DFT results

| Compound | Space group | Case | Method | Result | measured |
|---|---|---|---|---|---|
| Ni$_{4}$FeS$_{4}$ | I$\bar{4}$2m | - | DFT (r2SCAN) | shear modulus 41 GPa; Young's modulus 106 GPa | - |
| NaMnCl3 | R-3 | temperature: 300 | Boltzmann equation in the hybrid HSE06 | mean width of the phonons, as a share of their frequency, at 300 K by the Boltzmann equation in HSE06 6.70 %; share of the lattice thermal conductivity that is tunnelling between modes at 300 K by the Boltzmann equation in HSE06 27.00 % | - |
| monoclinic GaAlO$_{3}$ | C2/m | - | hybrid DFT (HSE06) | computed band gap 5.33 eV | GaAlO3 (alloy, R-3c): band gap = 6.45 eV (film, XPS energy-loss onset) |
| (110) Co$_{3}$Ga$_{7}$ surface | Im$\bar{3}$m | - | DFT (r2SCAN) | work function 4.20 eV | - |